Calculated properties

Experimentally, PTa (I41md) has a bulk modulus of 225 GPa (synchrotron XRD in a diamond anvil cell). When PTa in I4<sub>1</sub>md is calculated with r2SCAN, the bulk modulus is 215 GPa.
We ran r2SCAN on Li2O in P-31m and found that its net magnetic moment is 0.00 μB per atom.
We ran r2SCAN on K<sub>3</sub>S<sub>15</sub>Sc<sub>7</sub>Zr<sub>3</sub> in Cm and found that its density is 3.10 g/cm³, its energy above competing phases is 53 meV/atom, its cohesive energy is 5.30 eV/atom and its states at Fermi level is 0.25 per eV per atom.
When AcLaO<sub>3</sub>(11-20) surface in P3m1 is calculated with r2SCAN+rVV10, the surface energy is 1.26 J/m².
When CsLi<sub>14</sub>S<sub>20</sub>Sb<sub>4</sub>Ta in P2<sub>1</sub> is calculated with r2SCAN+rVV10, the net magnetic moment is 0.00 μB per atom.
We ran r2SCAN on Er<sub>3</sub>Se<sub>2</sub>Si in Immm and found that its density is 8.11 g/cm³ and its states at Fermi level is 0.26 per eV per atom.
When HfN<sub>3</sub>ZnZr in R3m is calculated with r2SCAN, the volume is 12.1 Å³ per atom.
We ran r2SCAN on HfFe7Co16Sn7P in F-43m and found that its bulk modulus is 182 GPa.
We ran r2SCAN+rVV10 on F<sub>6</sub>K<sub>3</sub>La(111) surface in Ia-3 and found that its surface energy is 0.33 J/m².
We ran a hybrid's calculation of manganese's light (HSE06 ΔSCF on r2SCAN+U's structure, scaled to measurement) on Ca<sub>3</sub>O<sub>8</sub>Ta<sub>2</sub> in I4<sub>1</sub>/a and found that its energy of Mn²⁺'s emission is 2.33 eV.
We ran r2SCAN+rVV10 on tetragonal CsN3 in I4/mcm and found that its volume is 21.0 Å³ per atom.
When In<sub>15</sub>IrO<sub>40</sub>Si<sub>8</sub> in P2 is calculated with r2SCANh, the net magnetic moment is 0.00 μB per atom.
When Nb<sub>5</sub>S<sub>12</sub>Zn in P2/c is calculated with optB88-vdW, the density is 4.24 g/cm³, the energy above competing phases is 119 meV/atom and the states at Fermi level is 0.58 per eV per atom.
When Au<sub>6</sub>Mg<sub>9</sub>Ni in Pm-3m is calculated with r2SCAN, the volume is 17.4 Å³ per atom.
When GeMg<sub>14</sub>Te<sub>16</sub> in Cmm2 is calculated with r2SCAN+rVV10, the volume is 33.6 Å³ per atom.
When AcAl2 in P6/mmm is calculated with r2SCAN, the net magnetic moment is 0.00 μB per atom.
We ran PBEsol on Pd<sub>2</sub>PtRh<sub>4</sub> in R-3m and found that its volume is 14.0 Å³ per atom.
When Ca<sub>5</sub>ClIIr<sub>2</sub> in Aea2 is calculated with r2SCAN, the density is 4.82 g/cm³, the energy above competing phases is 44 meV/atom, the cohesive energy is 4.00 eV/atom and the states at Fermi level is 0.31 per eV per atom.
We ran r2SCAN+rVV10 on NbO<sub>3</sub>Ra in P6<sub>3</sub>/mmc and found that its shear modulus is 68 GPa and its Young's modulus is 175 GPa.
We ran r2SCAN on Co<sub>3</sub>GaSc<sub>2</sub>(11-22) surface in P-3m1 and found that its work function is 3.42 eV.
We ran r2SCAN on β-BiCsS<sub>2</sub> and found that its net magnetic moment is 0.00 μB per atom.
When As<sub>3</sub>Bi<sub>3</sub>Mo<sub>4</sub>Te<sub>8</sub> in P3 is calculated with r2SCAN+rVV10, the net magnetic moment is 0.00 μB per atom.
We ran PBEsol on BaCuGeN in P4/nmm and found that its shear modulus is 29 GPa and its Young's modulus is 78 GPa.
When AgGeBr<sub>3</sub>·H<sub>2</sub>O in Cc is calculated with HSE06, the formation energy is -0.71 eV per atom.
We ran r2SCANh on Mg<sub>8</sub>MoSb<sub>15</sub>Sn<sub>7</sub>Te in P1 and found that its density is 4.67 g/cm³ and its energy above competing phases is 109 meV/atom.
We ran r2SCAN+rVV10 on Bi<sub>2</sub>O<sub>5</sub>S(11-1) surface in P1 (remark: a learned potential puts a cut that couldn't be used 0.10 J/m² lower; the crystal distorts in a learned potential) and found that its semilocal electron affinity is 4.35 eV and its semilocal ionisation energy is 6.79 eV.
When OSiZr in Cmcm is calculated with r2SCAN, the calculated band gap is 0.00 eV.
When Pr5Pt2Bi in I4/mcm is calculated with PBEsol, the shear modulus is 18 GPa and the Young's modulus is 48 GPa.
When O<sub>4</sub>PTl in I4<sub>1</sub>/amd is calculated with r2SCAN+rVV10, the density is 6.98 g/cm³, the energy above competing phases is 39 meV/atom and the cohesive energy is 4.63 eV/atom.
When AlAu<sub>2</sub>Ir<sub>2</sub>Ti<sub>2</sub> in Immm is calculated with r2SCAN, the density is 13.94 g/cm³, the energy above competing phases is 101 meV/atom, the cohesive energy is 5.59 eV/atom and the states at Fermi level is 0.46 per eV per atom.
We ran r2SCAN on CoP<sub>2</sub>Ru in P2<sub>1</sub> and found that its net magnetic moment is 0.00 μB per atom.
We ran HSE06 on Cs2Sn(IO3)6 in R-3 and found that its calculated band gap is 4.61 eV.